Calculated properties

We ran DD-RSH-CAM on LiO in P4₂/mnm (uniaxial strain ∥ [100]: -1.6%) and found that its calculated minimum vertical band gap is 9.407 eV. In experiments on unstrained LiO (P63/mmc), the optical gap is 3.0 eV (powder, 295 K, UV/Vis diffuse reflectance). We ran GW (G0W0@r²SCAN) on NiCuGe₃O₈ in Cm ((100) plane strained biaxially by -1.5%) and found that its calculated band gap Eg is 3.68 eV. When PtTa in P4/nmm ((100) plane strained biaxially by -1.5%) is calculated with hybrid DFT (HSE06), the volume per atom is 16.4 Å^3/atom. We ran mBEEF on Ir₂Zr₂Ca in I4/mmm ((001)-plane biaxial strain: +3%, cell clamped out of plane) and found that its D(E) averaged from about 0.2 eV below to about 0.2 eV above EF is 0.757 states/eV per atom, its elastic strain energy is 32.35 meV per atom and its average in-plane normal stress (+ tensile, − compressive) is 7.309 GPa. We ran rSCAN on Cu₂AuMg₃ in P3̄m1 and found that its D(E) averaged from about 0.2 eV below to about 0.2 eV above EF is 0.282 states/eV per atom. We ran MEAM (force field) on FeCoNi2 in P4/mmm and found that its softest optical mode frequency at q = 0 (negative if unstable) is 205.0 cm⁻¹. When L10 IrV in P4/mmm is calculated with DFT (LDA), the D(E) averaged from about 0.2 eV below to about 0.2 eV above EF is 1.103 states/eV per atom and the average Fermi velocity is 4.414 10⁵ m/s. When BiCaSe₃ in C2/m (keeping the BaBiSe₃ lattice) is calculated with GLLB-SC, the calculated minimum vertical band gap is 2.175 eV. We ran DFT (r2SCAN) on ScF₃ in Pm3̄m and found that its static k value is 7.4. When Al₂Co₇ in P3̄m1 is calculated with DFT (PBEsol), the softest optical mode frequency at q = 0 (negative if unstable) is 121.3 cm⁻¹. When ZnPt₂La₂ in Immm is calculated with MS-B86bl (remark: doubtful: it includes the strain energy of another functional's geometry), the enthalpy of formation is -0.95 eV/atom. When Ti₂ZrO₆ in Cm (at 5 GPa) is calculated with DD-RSH-CAM, the calculated band gap Eg is 5.98 eV. When RbCsHCl in R3m is calculated with LC-ωPBE, the calculated minimum vertical band gap is 9.709 eV, the VRH shear modulus G is 6.61 GPa, the Young's modulus (Voigt–Reuss–Hill average) is 16.63 GPa, the c11 is 18.68 GPa, the c12 is 6.94 GPa and the c13 is 8.21 GPa. We ran PET-OMAD-S+D3(BJ) (machine-learned potential) on HgTi₂Cl₄ in C2/m (at 1 GPa) and found that its softest optical mode frequency at q = 0 (negative if unstable) is 19.09 cm⁻¹. When VMnAl2 in F-43m (-1% uniaxial strain along [110]) is calculated with DFT (r2SCAN), the elastic strain energy is 0.752 meV per atom and the uniaxial normal stress (compression negative) is -1.884 GPa. When Nb₂CuSb₃ in P4̄m2 (under uniaxial strain of +1.5% in the [001] direction, other dimensions fixed) is calculated with hybrid DFT (HSE06) (remark: without LO-TO splitting), the highest Γ-point phonon frequency is 222 cm⁻¹.